First-principles data

Zn3Cd3S5Se [P3m1], +3% uniaxial strain along [11-20], other dimensions held / LDA / calculated minimum vertical band gap: 0.929 eV
VMnO4 [Cmmm] / PET-OMat-S (machine-learned potential) / VRH shear modulus G: 96.45 GPa / Young's modulus (Voigt–Reuss–Hill average): 249.8 GPa
lacunar spinel GaV4Se8 [F-43m] / PBEsol / atomic volume: 20 A^3/atom [measured: volume = 20.02 Å³/atom (diffraction)]
Ba2SrHf3O9 [P4mm], on the lattice of Ba2SrTi3O9 / PBE / calculated minimum vertical band gap: 3.810 eV
ordered Sc0.75In0.25N [C2/m], +1.6% biaxial strain in the (100) plane / PBE / me*: 0.47 mₑ
Al4Cu3LiO8 [C2] / PBEsol / calculated bandgap energy: 1.2 eV
CPb3 [Pm] / PET-OMAD-S (machine-learned potential) / lowest ω_opt(Γ) (< 0 if imaginary): 12.39 cm-1
Zn5Ni7B3 [Pmma] / PBE / highest spin moment of any atom: 0.000 μ_B
MnAuSb [P4/nmm] / r2SCAN+rVV10 (remark: not the ground state) / DOS at the Fermi level: 0.465 states/eV per atom / spin polarization ratio near the Fermi energy: -8.98 % / highest spin moment of any atom: 4.240 μ_B [measured: MnAuSb (F-43m): ordered moment = 4.2 μB (for Mn)]
MnPtSb [F-43m] / MACE-MPA-0 (machine-learned potential) / atomic volume: 20 A^3/atom [measured: volume = 19.86 Å³/atom (diffraction)]
ordered Al0.2Sc0.8N [R-3m] / PBEsol / crystal density: 4.345 g/cc / average nearest-neighbor distance: 2.186 Å / lattice parameter a: 3.110 Å / cell parameter along the c axis: 37.90 Å / mean distance between the aluminum site and the 6 closest atoms: 2.119 Å
CuMgPCl [Pmm2], at 6 GPa / PBE / distance from magnesium to the furthest atom in its first coordination sphere: 2.415 Å / volumetric change: -14.07 %
NaNbO3 [R3c] / LDA (remark: doubtful) / hole effective mass mh* harmonically averaged over directions: 4.000 mₑ
ordered Al0.25Ga0.75P [P-43m], +1.2% biaxial strain in the (001) plane / WC / me*: 0.31 mₑ
4H-carborundum, started as P63mc / LDA / enthalpy of formation: -0.3 eV per atom [measured: formation enthalpy = -66.6 kJ/mol (4H)]
AlGa2P3 [C2221] / optB88-vdW (remark: doubtful: it includes the strain energy of another functional's geometry) / relative energy E_rel (reference: C222 ordering): -0.035 meV/atom
ScTaCl8 [P2], +2% biaxial strain in the (001) plane, other dimensions held / HSE06 / calculated minimum vertical band gap: 3.242 eV
Ge2Sc2Te5 [R3m], at 1 GPa / rev-vdW-DF2 / volumetric change: -2.995 %
Ir3CoTi4Sb4 [P-43m] / LAK / calculated bandgap energy: 1.2 eV
Fe4Li2OF8 [Cc] / PBE+U / magnetic moment: 0.0 μB per atom
BaSrZr2O6 [Pmm2], -3% uniaxial strain along [100] / HSE06@PBE / calculated minimum vertical band gap: 5.591 eV
TaCuS3 [Amm2] / PET-OMat-S (machine-learned potential) / lowest ω_opt(Γ) (< 0 if imaginary): 57.28 cm-1
ordered Sn0.2Si0.8C [I-4m2], +1.5% biaxial strain in the (001) plane / GW (G₀W₀@PBE) / calculated minimum vertical band gap: 1.906 eV
ordered Ge0.25Si0.75 [R3m], -1.5% biaxial strain in the (0001) plane / PBEsol (remark: without LO-TO splitting) / top zone-centre optical mode: 504 cm-1 [measured: Ge0.25Si0.75 (diamond-type random alloy, Fd-3m): highest zone-centre phonon = 502 cm⁻¹ (film, 300 K, Raman scattering)]